Simulation summary

Compound & Symmetry & System & Method & Remark & Result & expt. \\
\hline
CoFeMn$_2$P$_4$ & I-4 & - & SevenNet-0 (machine-learned potential) & doubtful: it relaxed to a cell whose proportions differ from the given one's by over 8% & volume 17 Å³/atom & - \\
HgSn$_2$PbTe$_4$ & Cmmm & - & rSCAN & - & density of states within about 0.2 eV of the Fermi level 0.184 states/eV per atom & - \\
Li2CN2 & I4/mmm & -0.5% biaxial strain in the (001) plane & HSE06@PBE & - & calculated smallest direct gap 4.849 eV & - \\
GeS2 & I-42d & +1.5% uniaxial strain along [001] & hybrid DFT (HSE06) & - & lattice constant a 5.688 Å; lattice constant c 9.146 Å; density 3.070 g/cm³; mean distance to the nearest neighbour 2.227 Å; shortest distance from S to its first shell of neighbours 2.227 Å; longest distance from S to its first shell of neighbours 2.227 Å & unstrained GeS2 (II, I-42d): a = 5.48, c = 9.14 Å; unstrained GeS2 (orthorhombic, Fdd2): density = 2.94 g/cm³ (single crystal) \\
TeAsI & P3m1 & - & r2SCAN+D3(BJ) & - & hole mass (harmonic mean over directions) 0.510 m_e; shear modulus (Hill average) 15.77 GPa; Young's modulus (Hill average) 39.15 GPa; elastic constant C11 71.32 GPa; elastic constant C12 18.39 GPa & - \\
TaMnSr$_2$O$_6$ & Fm-3m & - & LDA+U & - & density of states within about 0.2 eV of the Fermi level 0.145 states/eV per atom; spin polarisation near the Fermi level 100 %; largest spin moment on one atom 3.807 μB & - \\
TiSiGe & P2/c & - & DFT (PBEsol) & - & density of states within about 0.4 eV of the Fermi level 0.370 states/eV per atom & - \\
Cs$_2$SbF$_6$ & Fm-3m & - & DFT (r2SCAN) & doubtful: the average over energy may be far from the value at the Fermi level itself, and can even change the other way & density of states within about 0.2 eV of the Fermi level 0.513 states/eV per atom & - \\
B19 PtNb & - & [001], [100] shear strain component = +4.5% & rSCAN & - & density of states within about 0.2 eV of the Fermi level 0.824 states/eV per atom; mean Fermi velocity 4.104 10⁵ m/s & - \\
SiSSe & Ima2 & - & optB88-vdW & - & volume 27 Å³/atom & - \\
tetragonal perovskite BTO & - & [110] axis strained uniaxially by +2.4% & CHGNet 0.3.0 (machine-learned potential) & - & volume 14 Å³/atom & unstrained BaTiO3 (P4mm): volume = 12.85 Å³/atom (diffraction) \\
AlIrNbLi & P4$_2$/mmc & - & PET-OMat-S (machine-learned potential) & - & energy relative to the F-43m order 165.1 meV/atom & - \\
Pb$_4$SSe$_2$Te & Cccm & - & GFN1-xTB (tight binding) & - & volume 26 Å³/atom & - \\
alpha-ruthenocene (C$_{10}$H$_{10}$Ru) & - & - & DFT (LDA) & - & calculated band gap 3.3 eV & - \\
VHfO$_4$ & P4/nmm & - & HLE17 & - & density of states within about 0.4 eV of the Fermi level 0.184 states/eV per atom; spin polarisation near the Fermi level 83.27 %; largest spin moment on one atom 1.286 μB & - \\
Zr$_4$AsSe$_5$ & C2/m & (001) in-plane biaxial strain of +2.4% & DFT (PBEsol) & - & density of states within about 0.2 eV of the Fermi level 0.423 states/eV per atom; energy relative to the unstrained cell 11.65 meV/atom; mean in-plane stress, positive in tension 3.284 GPa & - \\
Zr2ScFe2Cu & I4mm & +3.6% biaxial strain in the (110) plane & DFT (PBEsol) & - & density of states within about 0.4 eV of the Fermi level 0.796 states/eV per atom; energy relative to the unstrained cell 29.73 meV/atom; mean in-plane stress, positive in tension 8.370 GPa & - \\
C6H8Al2O4 & P-1 & +2% uniaxial strain along [001], other dimensions held & HSE06+D3(BJ) & - & calculated band gap 3.7 eV & - \\
C$_2$H$_4$FNS & P-1 & P = 3 GPa & HSE06+D3 & - & calculated band gap 3.9 eV & - \\
CuFePb & P4/nmm & - & PET-OMat-S (machine-learned potential) & - & energy of formation 0.3 eV/atom & - \\
LiZrIrSn & F-43m & - & DFT (PBEsol) & - & elastic constant C44 105.2 GPa; Poisson's ratio (Hill average) 0.279; longitudinal speed of sound in a polycrystal 5.005 km/s; transverse speed of sound in a polycrystal 2.770 km/s; elastic Debye temperature 360.8 K & - \\
C$_{12}$H$_{12}$N$_2$Te$_2$ & P-1 & - & HSE06+D3 & - & calculated smallest direct gap 2.266 eV & - \\
Cu$_9$Ca$_2$Sr & R-3m & - & DFT (r2SCAN) & - & lattice constant a 5.243 Å; lattice constant c 24.82 Å; density 6.234 g/cm³; mean distance to the nearest neighbour 2.642 Å; shortest distance from Ca to its first shell of neighbours 3.034 Å; longest distance from Ca to its first shell of neighbours 3.547 Å & - \\
Zr$_3$CdO & Cmcm & - & r2SCAN+rVV10 & - & calculated band gap 0.0 eV & - \\